{"formula": "trigonal AlB₂GaN₄", "sg": "No. 156", "xc": "HSE06@PBE", "calculated smallest direct gap [eV]": 4.231}
{"formula": "rhombohedral Al₂B₂BaO₇", "sg": "No. 155", "case": "under biaxial strain of -1.5% in the (0001) plane", "measured": "unstrained Al2B2BaO7 (R32): optical gap = 6.19 eV", "xc": "PBEsol", "calculated band gap E_g [eV]": 4.7}
{"formula": "delafossite CuAlO2", "sg": "R-3m", "measured": "hole mass = 0.9 m_e (delafossite 3R, single crystal, in the basal plane, 300 K, ARPES)", "xc": "r2SCAN", "remark": "doubtful", "m_h* (harmonic average over directions) [m_e]": 2.467}
{"formula": "trigonal Ag₂InSn", "sg": "No. 156", "case": "under biaxial strain of +1.6% in the (0001) plane", "xc": "optB88-vdW", "remark": "doubtful", "D(E) averaged from about 0.2 eV below to about 0.2 eV above E_F [states/eV per atom]": 0.371}
{"formula": "orthorhombic MnO₄W", "sg": "No. 65", "measured": "MnO4W (wolframite, P2/c): highest zone-centre phonon = 885 cm⁻¹ (highest Raman-active mode (Ag); infrared modes not listed, Raman spectroscopy)", "xc": "SevenNet-l3i5 (machine-learned potential)", "remark": "without LO-TO splitting", "highest Γ-point phonon frequency [1/cm]": 723}
{"formula": "Se₄SnV", "case": "nanosheet, in-plane uniaxial ε = -0.5%, ⊥ shortest lattice translation", "xc": "PBEsol", "D(E) averaged from about 0.2 eV below to about 0.2 eV above E_F [states/eV per atom]": 0.477, "strain energy per atom [meV atom⁻¹]": 0.259, "σ_2D (uniaxial, tensile positive) [N/m]": -0.338}
{"formula": "CsBiTi2O6", "sg": "P4/mmm", "xc": "MACE-MPA-0 (machine-learned potential)", "formation energy per atom [eV/atom]": -2.4}
{"formula": "rhombohedral Co₃Sn₂", "sg": "No. 166", "case": "under biaxial strain of +3% in the (0001) plane", "xc": "SevenNet-0 (machine-learned potential)", "strain energy per atom [meV atom⁻¹]": 14.19, "mean biaxial stress (tension positive) [GPa]": 4.570}
{"formula": "defect chalcopyrite mercury gallium selenide", "sg": "No. 82", "xc": "PBE", "mean atomic volume [A^3/atom]": 27}
{"formula": "Ti2VWSi8", "sg": "C222", "case": "-2% biaxial strain in the (001) plane", "xc": "CHGNet 0.3.0 (machine-learned potential)", "mean atomic volume [A^3/atom]": 13}
{"formula": "hexagonal BaLa₃SSb₃", "sg": "No. 187", "case": "6 GPa", "xc": "PW91", "calculated smallest direct gap [eV]": 0.986}
{"formula": "cubic potassium hexabromoplatinate", "case": "applied [110]–[001] shear of +2.4%", "xc": "r2SCAN", "calculated smallest direct gap [eV]": 1.337}